Simulation summary

PBE+U run on Ca2CrNbO6 (P2_1/m) finished: E_form = -3.10 eV atom⁻¹
PBE+D3(BJ) run on HfSnS4 (P3m1) finished: E_form = -1.11 eV atom⁻¹
PBEsol run on Sr2FeTeO6 (Fm-3m) finished: E_form = -2.01 eV atom⁻¹
PBE run on Ni2AsSb (P-6m2) finished: E_form = -0.25 eV atom⁻¹
vdW-DF run on NiSBr (Pmmn) finished: E_form = -0.54 eV atom⁻¹
rev-vdW-DF2 run on HgSeWO6 (P-42_1m) finished: E_form = -1.31 eV atom⁻¹
AM05+SOC run on PbSnPSb (R3m) (remark: doubtful: it includes the strain energy of another functional's geometry) finished: E_form = 0.25 eV atom⁻¹
revPBE run on NaLiNi4O6 (P-3m1) (remark: doubtful: it includes the strain energy of another functional's geometry) finished: E_form = -0.85 eV atom⁻¹
PBEsol run on Hg4SSeTe2 (Cm) finished: E_form = -0.14 eV atom⁻¹
PBEsol run on HgCoOSe (P3m1) (remark: not the ground state) finished: E_form = -0.28 eV atom⁻¹
PBE run on hexagonal trinickel nitride finished: E_form = 0.06 eV atom⁻¹
MS2 run on InB3N3As (Pmm2) (remark: doubtful: it includes the strain energy of another functional's geometry) finished: E_form = 0.08 eV atom⁻¹
PBE+D3 run on CuSbSe2 (R3m) (remark: doubtful: it includes the strain energy of another functional's geometry) finished: E_form = 0.02 eV atom⁻¹ [experimental value: CuSbSe2 (Pnma): formation enthalpy -98.49 kJ/mol (powder, 298 K, EMF)]
rSCAN run on Pb3HfTi2Se9 (Cmmm) (remark: doubtful: it includes the strain energy of another functional's geometry) finished: E_form = -0.82 eV atom⁻¹
r2SCAN run on Pb2HfTiO6 (P4mm) (remark: doubtful: it includes the strain energy of another functional's geometry) finished: E_form = -2.65 eV atom⁻¹
r2SCAN run on CdIn2HfO6 (P-6m2) finished: E_form = -2.00 eV atom⁻¹